Within revPBE0, 15R-silicon carbide is found to have a volume of 10.4 Å³ per atom. Experiment gives SiC (P3m1) a volume of 10.35 Å³/atom (diffraction).